First-principles data

## ZrSnGeSi3N8 (#160), uniaxial ε_[0001] = +2.4%, ε⊥ = 0
DFT (PBEsol) results
direction-averaged hole mass mh (harmonic mean): 0.341 m_0
strain energy: 6.132 meV per atom
uniaxial stress (tension positive): 7.619 GPa

## Ba2PbSnO6 (barium lead tin oxide) (#123), [110] axis strained uniaxially by +1%
DFT (PBEsol) results
strain energy: 0.904 meV per atom
uniaxial stress (tension positive): 2.140 GPa

## ordered In0.5Ga0.5S0.25Se0.75 (#156), at p = 1 GPa
PET-MAD-S 1.6+D3(BJ) (machine-learned potential) results
volume per atom: 25.2 Å³ per atom

## ordered Ge0.25Si0.75O2 (#65)
DFT (PBE) results
direction-averaged hole mass mh (harmonic mean): 1.311 m_0

## ordered Hf0.4Zr0.6S2, ultrathin sheet, +1.2% in-plane biaxial strain
DFT (PBE) results
ionization potential: 6.52 eV

## SrCo2O3 (strontium cobalt oxide) (#65), FM spin arrangement
DFT (PBE) results
volume per atom: 13.4 Å³ per atom

## CdMnO2 (cadmium manganese oxide) (#166), +1.5% (0001) biaxial strain
MACE-MPA-0 (machine-learned potential) results
remark: not the ground state
strain energy: 4.478 meV per atom
half-trace of the in-plane stress tensor (compression negative): 3.673 GPa

## niobium diselenide, ultrathin sheet, -2.4% in-plane uniaxial strain perpendicular to the shortest lattice vector
DFT (PBEsol) results
electronic density of states near the Fermi level (within about 0.2 eV): 0.860 states/eV per atom
strain energy: 5.126 meV per atom
σ2D (uniaxial, tensile positive): -1.935 N/m

## Cd2SSe (P4/mmm), -1.6% uniaxial strain along [001]
MACE-MPA-0 (machine-learned potential) results
strain energy: 1.602 meV per atom
uniaxial stress (tension positive): -1.455 GPa

## LiPbCr2F9 (lithium lead chromium fluoride) (#15)
PBE+U results
theoretical gap between occupied and unoccupied bands at the sampled k-points (may overestimate the band gap, reported as 0 below 0.1 eV): 3.23 eV

## Mn2GaAl2Ge (manganese gallium aluminum germanide) (#99)
PET-OMat-S (machine-learned potential) results
formation enthalpy: -0.21 eV atom⁻¹

## Pb3TiZr2O9 (lead titanium zirconium oxide) (#65), at p = 12 GPa
DFT-LDA results
remark: doubtful
direction-averaged hole mass mh (harmonic mean): 0.398 m_0

## Ta2Mo2O11 (tantalum molybdenum oxide) (#166), [11-20] axis strained uniaxially by +0.75%
PET-OMat-S+D3(BJ) (machine-learned potential) results
volume per atom: 15.7 Å³ per atom

## tantalum arsenide (#109), +1.6% (001) biaxial strain
r2SCAN meta-GGA results
strain energy: 9.027 meV per atom
half-trace of the in-plane stress tensor (compression negative): 5.143 GPa

## HfNbGe4 (hafnium niobium germanide) (#22), +3% (001) biaxial strain
SCAN results
electronic density of states near the Fermi level (within about 0.2 eV): 0.319 states/eV per atom

## VSn3S8 (vanadium tin sulfide) (#10)
PBE+D3(BJ) results
formation enthalpy: -0.57 eV atom⁻¹

## A15 Ti3Ir
MACE-MPA-0 (machine-learned potential) results
volume per atom: 15.4 Å³ per atom
measured: volume = 15.71 Å³/atom (diffraction)

## HfZrCN (R3m)
DFT (PBEsol) results
lattice parameter along the a axis: 3.241 Å
lattice constant c: 15.89 Å
crystal density: 10.20 g/cm3
avg. NN distance rNN: 2.281 Å
shortest Zr nearest-neighbour distance: 2.299 Å
maximum distance from Zr to its first-shell neighbors: 2.318 Å

## HfZrMoN3 (hafnium zirconium molybdenum nitride) (#44)
MACE-MPA-0 (machine-learned potential) results
volume per atom: 12.0 Å³ per atom

## NaTl (Fd-3m), +1% biaxial strain in the (110) plane
DFT (PBEsol) results
electronic density of states near the Fermi level (within about 0.2 eV): 0.425 states/eV per atom
Fermi-surface average of vF: 6.490 10⁵ m/s

## stannite copper zinc germanium selenide (#121)
DFT (PBEsol) results
VRH shear modulus G: 28.58 GPa
Hill Young's modulus EH: 75.44 GPa
C11: 93.40 GPa
C12: 57.19 GPa
C13: 58.36 GPa
C33: 93.08 GPa

## ordered GeS0.5Se0.5 (#6)
r2SCAN+rVV10 results
volume per atom: 22.5 Å³ per atom

## W2S3Se, sheet, +0.5% uniaxial strain in its plane, at right angles to a shortest lattice vector
HSE06 hybrid DFT results
theoretical minimum direct band gap: 2.422 eV

## ordered In0.5Al0.5As0.5Sb0.5 (#6)
DFT (PBE) results
formation enthalpy: -0.22 eV atom⁻¹